We ran r2SCAN on triclinic Ir17La27Si [P1] (remark: the magnetic order is undecided) and found that its largest atom-resolved magnetic moment is 0.02 μB, its magnetization is 0.01 T and its magnitude of the spin polarization at the Fermi level is 7 %.
We ran GW (G0W0 from r²SCAN) on triclinic BeN16Ti8Zn7 [P1] (start: r²SCAN) and found that its computed band-gap energy is 3.5 eV.
We ran r2SCAN on the (0001) facet of rhombohedral Gd2Zn17 [R-3m] (slab: large) and found that its DFT-r2SCAN adsorption energy of atomic chlorine is -1.92 eV, its r2SCAN Ead(OH) is -1.31 eV and its r2SCAN adsorption energy of Cl relative to that of OH is -0.606 eV.
We ran HSE06 on monoclinic BiInS2 [P21/m] and found that its computed band-gap energy is 0.0 eV.
We ran r2SCAN on tetragonal Se4TeZn5 [I-4m2] and found that its K0 is 62 GPa.
We ran rev-vdW-DF2 on monoclinic HfSe4Ta [C2/m] and found that its average volume per atom is 23 Å³/atom.
We ran r2SCAN on the point defect V_Ce^{0} in triclinic CeHf7O16 [P-1] (under cerium-rich conditions) and found that its ΔEf is 14.5 eV.
When Rb2TeCl4 [I4/mmm] is calculated with HSE06 with spin-orbit coupling, the computed band-gap energy is 3.1 eV.
We ran r²SCAN+rVV10 on orthorhombic In2S2Se2Sr [Fddd] and found that its net magnetic moment μ is 0.0 μB per atom.
When orthorhombic CdCeRh [Cmcm] is calculated with r2SCAN, the shear modulus is 29 GPa and the modulus of elasticity in tension is 78 GPa.
When rhombohedral Ag3PmTe3 [R-3] is calculated with HSE06 (remark: 4f levels left out), the computed band-gap energy is 1.7 eV.
When tetragonal CuPt2Ti [I4/mmm] (pair: Cu Ti) is calculated with a learned potential, the ML-potential energy change for the most favourable interchange of two atoms (ML-relaxed cells, not DFT-relaxed) is 1.55 eV and the E(lowest other ordering) − E(crystal) from an ML potential (ML-relaxed cells without DFT relaxation, smallest cells only unless clearly negative in another) is 40 meV per atom.
When triclinic BRh3Sb [P-1] is calculated with r2SCAN, the shear modulus is 72 GPa and the modulus of elasticity in tension is 192 GPa.
We ran r²SCAN+rVV10 on monoclinic IO5Sm [C2/c] and found that its density ρ is 5.96 g/cm3 and its formation energy with respect to competing phases is 53 meV per atom.
We ran an optimally tuned hybrid with spin-orbit coupling on tetragonal N2Sr2Zn [I4/mmm] and found that its computed band-gap energy is 1.8 eV.
We ran G0W0 from r²SCAN, before the exciton on orthorhombic In2O5Pb [Cmcm] and found that its one-shot GW bandgap before subtracting the exciton binding energy is 1.72 eV.
We ran r²SCAN+rVV10 on the (331) facet of cubic HfTc2Zr [Fm-3m] and found that its WF is 4.1 eV.
We ran r²SCAN+rVV10 on the (112) facet of orthorhombic potassium sulfocyanide and found that its surface formation energy is 0.2 J/m2.
We ran r2SCAN on the (010) facet of orthorhombic AgCu2La2 [Cmmm] and found that its surface formation energy is 0.9 J/m2.
We ran HSE06 on cubic Ag3AuTe2 [I4132] and found that its computed direct band gap is 0.59 eV. Experiment gives Ag3AuTe2 (I4132) a band gap of 0.58 eV (cubic petzite, powder, 300 K, UV-Vis-NIR diffuse reflectance).
We ran r2SCAN on the point defect Vac_O^{0} in orthorhombic CdCuO4V [Cmcm] and found that its M_tot(with vacancy) − M_tot(pristine) is 0.00 μB.
When orthorhombic ClO2SbSr [Cmcm] is calculated with r²SCAN+rVV10, averaged at 300 K, the average effective mass of holes is 2.54 m_0.
We ran HSE06 on orthorhombic Bi3FeO6 [Cmc21] and found that its computed band-gap energy is 3.1 eV.
When monoclinic In8LaSc7Se16 [C2/m] is calculated with r2SCAN, the K0 is 39 GPa.